compound, symmetry, system, functional, remark, result, measured
Ga2InN3, "Cmc2_1, No. 36", "aluminum at the indium position, 1 of 4 replaced", HSE06@PBE, -, calculated widest band gap in the vicinity of the Fermi level 2.381 eV; calculated occupied-unoccupied gap 2.381 eV, -
MoWSeTe3, "P3m1, No. 156", "iodine at the tellurium position (site 2 of 3), 1 of 12 replaced", rev-vdW-DF2, -, calculated widest band gap in the vicinity of the Fermi level 0.447 eV; calculated occupied-unoccupied gap 0.000 eV, -
Hf3Ge3N8, "R3, No. 146", "carbon at the nitrogen position (next to 3 Hf), doped with 12.5% carbon", GGA-PBEsol, doubtful, calculated widest band gap in the vicinity of the Fermi level 0.430 eV, -
TaScBa2O6, "P4/mmm, No. 123", "neutral oxygen vacancy (next to 2 Sc), calculated in a cell of 30 atoms", DFT-LDA, "doubtful: the moment doesn't fit the electron count, so bands are partly filled on this k-mesh", calculated widest band gap in the vicinity of the Fermi level 1.746 eV; calculated occupied-unoccupied gap 0.000 eV, "undoped TaScBa2O6 (Fm-3m): band gap 4.66 eV (powder, diffuse reflectance)"
ZrHfS2Se2, "P-3m1, No. 164", "neutral sulfur on the selenium site, calculated in a cell of 24 atoms", PBE0@PBE, -, calculated widest band gap in the vicinity of the Fermi level 1.964 eV; calculated occupied-unoccupied gap 1.964 eV, -
Zn2SSe, P-4m2, -, revPBE, -, calculated widest band gap in the vicinity of the Fermi level 1.685 eV; calculated occupied-unoccupied gap 1.685 eV, -
PbCa3F8, "P4/mmm, No. 123", "gold at the lead position, 1 of 4 replaced", GGA-PBE, -, calculated widest band gap in the vicinity of the Fermi level 3.477 eV; calculated occupied-unoccupied gap 0.000 eV, -
La2Zr2O7, Fd-3m, "Hf substituting for La, 1 in 8", HSE06@PBE, -, calculated widest band gap in the vicinity of the Fermi level 3.490 eV; calculated occupied-unoccupied gap 1.358 eV; total spin moment m_s of the cell 1 μB; maximum spin magnetic moment on a single atom 0.110 μB, -
AuKF4, "I4/mcm, No. 140", "neutral gold on the potassium site, calculated in a cell of 24 atoms", HSE06@PBE, -, calculated widest band gap in the vicinity of the Fermi level 2.896 eV; calculated occupied-unoccupied gap 2.896 eV, -
Al2PAs, "R3m, No. 160", "neutral arsenic vacancy, biaxially strained by +4.5% in the (0001) plane ({111} in cubic notation), cell of 28 atoms", PBEsol+D3(BJ), -, calculated widest band gap in the vicinity of the Fermi level 1.159 eV; calculated occupied-unoccupied gap 0.000 eV, -
GeSiS2Se2, "P1, No. 1", "tellurium at the selenium position, 1 of 12 replaced", HSE06@PBE, -, calculated widest band gap in the vicinity of the Fermi level 2.320 eV; calculated occupied-unoccupied gap 2.320 eV, -
MoWS3Se, "P3m1, No. 156", -, HSE, -, calculated widest band gap in the vicinity of the Fermi level 1.273 eV; calculated occupied-unoccupied gap 1.273 eV, -